GGA-PBEsol run on Ga2PBi (I-42d, #122) finished: volume = 25.1 Å³ per atom
AM05 run on fluorite CdF2 (Fm-3m, #225), -1.6% biaxial strain in the (001) plane finished: volume = 13.0 Å³ per atom; vs observed: unstrained CdF2 (Fm-3m): volume 13.03 Å³/atom (diffraction)
r²SCAN run on RuNbCN (R3m, #160) finished: volume = 10.7 Å³ per atom
GGA-PBEsol run on HfSiC2 (R3m, #160), +2% uniaxial strain along [0001] finished: volume = 13.2 Å³ per atom